Computed values

When Cs2CdZnP2 [P-6m2] is calculated with PET-OMat-S (machine-learned potential), the volume is 31.7 Å^3/atom.

When Au₂HgGeS₂Te₂ [C2] is calculated with HSE, the volume is 29.7 Å^3/atom.

When pyrite-type SnN₂ is calculated with GGA-PBEsol, the volume is 11.0 Å^3/atom.

When unstrained TaS2 (Fmm2) is measured, the volume is 35.06 Å³/atom (diffraction). We ran r2SCAN+D3(BJ) on 3R-TaS2 [R3m] (+2% biaxial strain in the (0001) plane) and found that its volume is 20.1 Å^3/atom.